Simulation summary

compound, space group, case, theory, volume [Å³ per atom], lab value
tetragonal Sr₂ScSbO₆, No. 87, -, MACE-MPA-0 (machine-learned potential), 13.4, -
rhombohedral IrNiSi₄ (iridium nickel silicide), No. 166, under an applied pressure of 2.5 GPa, PET-OMAD-S (machine-learned potential), 14.0, -
trigonal B₂AlP₂As, No. 156, -, GGA-PBE, 15.4, -
monoclinic intermetallic CaMn₂Ni, No. 12, -, GGA-PBE, 16.9, -
trigonal In₃GaSe₃S, No. 156, -, r2SCAN+rVV10, 27.4, -
SiSn, P63mc, -, GGA-PBEsol, 26.9, -
tetragonal intermetallic Rb₂Mg₅Sn₃, No. 139, -, GGA-PBEsol, 29.5, -
trigonal Al₂Se₃ (aluminum selenide), No. 164, -, PET-OMat-S+D3(BJ) (machine-learned potential), 21.2, Al2Se3 (Cc): volume = 24.63 Å³/atom (diffraction)
ReSSe, P-3m1, -, PBE+D3(BJ), 17.9, -
trigonal ReSTe, No. 156, -, PBE+D3(BJ), 20.1, "ReSTe (F-43m): volume = 21.11 Å³/atom (296 K, diffraction)"
TiTaNbN3, Imm2, -, SevenNet-0 (machine-learned potential), 10.5, -
tetragonal GaAl₂BN₄, No. 121, -, GGA-PBE, 9.5, -